Computed values

In experiments on Hg5O4Cl2 (Ibam), the volume is 18.88 Å³/atom (diffraction).
Task: estimate the r²SCAN result for Hg5O4Cl2 (Ibam).
Answer: mean atomic volume 19.2 Å³/atom

Task: estimate the r²SCAN result for Ir2Y5Zn (I4/mcm).
Answer: mean atomic volume 24.7 Å³/atom

Q: What does r²SCAN give for Ni2Si3Ti (I4/mmm)?
A: The mean atomic volume is 13.3 Å³/atom.

Task: estimate the r²SCAN result for Cu2LaPt (R3m).
Answer: mean atomic volume 19.5 Å³/atom

Task: estimate the r2SCAN+U result for Cl12CsHg2Np3 (C2/m).
Answer: mean atomic volume 34.4 Å³/atom

Task: estimate the r²SCAN result for CoCuTi (Cmcm).
Answer: mean atomic volume 12.6 Å³/atom

Task: estimate the r²SCAN result for La3Ni2Ru4 (P-1).
Answer: mean atomic volume 18.0 Å³/atom

Q: What does r2SCAN+U give for LiNd2FeO6 (R-3)?
A: The mean atomic volume is 10.9 Å³/atom.

Q: What does r²SCAN give for CLa6O5 (C2/m)?
A: The mean atomic volume is 17.7 Å³/atom.

Q: What does r2SCAN+U give for AsCLi2MnO7 (P21/m)?
A: The mean atomic volume is 11.7 Å³/atom.

Q: What does r²SCAN give for Y2Au3Zn9 (Cmcm)?
A: The mean atomic volume is 16.9 Å³/atom.

Task: estimate the r2SCAN+rVV10 result for Cl8Hg2KSc (P-1).
Answer: mean atomic volume 27.3 Å³/atom

Task: estimate the r2SCAN+rVV10 result for Ba2FePaS5 (Cmc21).
Answer: mean atomic volume 25.4 Å³/atom

Task: estimate the r2SCAN+U result for Ce4O11U2 (C2).
Answer: mean atomic volume 14.8 Å³/atom

Task: estimate the r²SCAN result for ErNb2O8Rb3 (P-3m1).
Answer: mean atomic volume 18.5 Å³/atom

Q: What does r²SCAN give for MgNi2As (Cmcm)?
A: The mean atomic volume is 13.8 Å³/atom.

Q: What does r²SCAN give for GePt2Si (P21/m)?
A: The mean atomic volume is 15.8 Å³/atom.

Task: estimate the r2SCAN+U+rVV10 result for RbTi2Cl7 (P21/m).
Answer: mean atomic volume 25.4 Å³/atom

Q: What does r²SCAN give for PdPt4Cu4 (I4/mmm)?
A: The mean atomic volume is 13.7 Å³/atom.

Q: What does r²SCAN give for Ga4La2PtZn3 (P-4m2)?
A: The mean atomic volume is 19.5 Å³/atom.

Q: What does r²SCAN give for GeNRu2Sr2 (Immm)?
A: The mean atomic volume is 21.0 Å³/atom.

Task: estimate the r²SCAN result for GaIr2Mg4Si (P-6m2).
Answer: mean atomic volume 17.0 Å³/atom

Q: What does r²SCAN give for AuIn3Na3O8 (C2/m)?
A: The mean atomic volume is 13.1 Å³/atom.

Task: estimate the r²SCAN result for AgCrZrS4 (P2/m).
Answer: mean atomic volume 20.6 Å³/atom